DFT results

| Crystal | Symmetry | System | Theory | Remark | Result | experiment |
|---|---|---|---|---|---|---|
| ScTaN2 | R3m | - | HSE06 | doubtful | calculated energy band gap 0.36 eV | - |
| alpha-GaN | - | - | r2SCAN+D4 | - | volume 11.3 Å³ per atom | volume 11.52 Å³/atom (diffraction) |
| NbNi$_2$ intermetallic | Immm | - | r2SCAN+rVV10 | doubtful: it includes the strain energy of another functional's geometry | enthalpy of formation -0.19 eV per atom | - |
| Ti$_4$GaCuZn$_6$ intermetallic | P2/m | SL with (m, n) = (1, 1) | PET-OMat-S (machine-learned potential) | - | volume 15.1 Å³ per atom | - |